Computed values

When CClN (space group I4mm) (at 6 GPa) is calculated with rVV10, the volume is 17 Å³/atom. When CClN (Pmmn) at ambient pressure is measured, the volume is 21.63 Å³/atom (diffraction).

When TaHf3N (space group Pm-3m) is calculated with TM, the density of states within about 0.2 eV of the Fermi level is 0.540 states/eV per atom.